First-principles data

Cu2Sb-type dimanganese antimonide, (001)-plane biaxial strain: -1.6% | DFT (PBE) | lattice constant a: 3.842 Å | lattice constant c: 6.579 Å | density: 7.922 g/cm³ | mean distance to the nearest neighbour: 2.666 Å | shortest distance from Sb to its first shell of neighbours: 2.722 Å | longest distance from Sb to its first shell of neighbours: 2.785 Å [experiment: unstrained Mn2Sb (tetragonal Cu2Sb-type, P4/nmm): a = 4.077, c = 6.543 Å (powder, 300 K, XRD Rietveld refinement); unstrained Mn2Sb (tetragonal, P4/nmm): density 7 g/cm³ (298 K)]
zinc-blende GaBi [F-43m], -0.8% uniaxial strain along [001] | DFT (PBEsol) | volume: 32 Å³ per atom
ScBiFe2O6 [R3], ISPIN = 1 | RPBE | theoretical band gap: 0.0 eV
ScAl3O6 [R3] | DFT (r2SCAN) | elastic constant C33: 380.8 GPa | elastic constant C44: 122.6 GPa | Poisson's ratio (Hill average): 0.265 | longitudinal speed of sound in a polycrystal: 9.980 km/s | transverse speed of sound in a polycrystal: 5.647 km/s | elastic Debye temperature: 892.0 K
Sn3SSeTe [C2], C2 order with 71% unlike pairs | DFT (PBE) | volume: 29 Å³ per atom
PbSiGeC [R3m], at the lattice parameters of SnSiGeC | DFT (PBE) | mean distance to the nearest neighbour: 2.094 Å | mean distance from the Pb site to its 3 nearest neighbours: 2.319 Å
PbMgSSe [Pmm2] | PET-MAD-S 1.6 (machine-learned potential) (remark: without LO-TO splitting) | top optical phonon: 313 cm⁻¹
TiMoCo4 [F-43m] | DFT (PBE) | density of states within about 0.2 eV of the Fermi level: 1.717 states/eV per atom
HfZrSe4 [P21/m], -1% uniaxial strain along [100] | DFT (r2SCAN) | lattice constant a: 7.273 Å | lattice constant b: 3.964 Å | lattice constant c: 10.02 Å | density: 6.968 g/cm³ | mean distance to the nearest neighbour: 2.689 Å | shortest distance from Se to its first shell of neighbours: 2.655 Å
Cr2SbTe [P-6m2] | DFT (r2SCAN) | volume: 22 Å³ per atom
Ge3ZrHf2O9 [P4/mmm] | PBE0@PBE | theoretical smallest direct gap: 3.657 eV
FeCoAgPb [F-43m], at 12 GPa | DFT (r2SCAN) | mean Fermi velocity: 3.304 10⁵ m/s | largest spin moment on one atom: 2.993 μB